First-principles data

compound; space group; case; functional; remark; calculated E_gap [eV]; experimental value
SnInSbTe4; -; sheet; GW (G₀W₀@PBE); -; 0.64; -
Sr2CoSbO6; I4/m; -; HSE06 hybrid DFT; "not the ground state; doubtful: the run may have ended in a false, metastable or unconverged electronic or spin state"; 2.32; -
WSiC2; R3m, No. 160; +1.6% strain along [1-100], no Poisson relaxation; r2SCAN+rVV10; -; 0.00; -
vacancy-ordered double perovskite cesium hexabromotellurate; -; -; PBEsol+D3(BJ)-ATM+SOC; -; 1.63; optical gap = 1.9 eV (powder, absorption edge)
MgSbTe2I; C2/m; -; DD-r2SCANH; -; 1.85; -
molybdenum ruthenium germanide (MoRu3Ge4); R3, No. 146; -; BEEF-vdW; -; 0.00; -
yttrium copper oxide (YCu2O4); I41/a, No. 88; +3% biaxial strain parallel to (001), zero out-of-plane strain; r2SCAN meta-GGA; -; 0.00; -
La2Ni2SnSiP2; P4mm; -; DFT (PBEsol); -; 0.00; -